Calculated properties

Within WC, As1 K4 Na2 P1 in P-6m2 is found to have a mean atomic volume of 30.9 A^3/atom.
Within r2SCAN, Ba1 Mg2 P2 in P-3m1 is found to have a density ρ of 3.287 g/cm³, a mean distance to the closest neighbouring atom of 2.753 Å, an a-axis lattice constant of 4.362 Å, a c of 7.601 Å and a shortest Mg–X distance (X any atom) of 2.619 Å. In the lab, it shows a = 4.367 Å (powder, Guinier X-ray diffraction).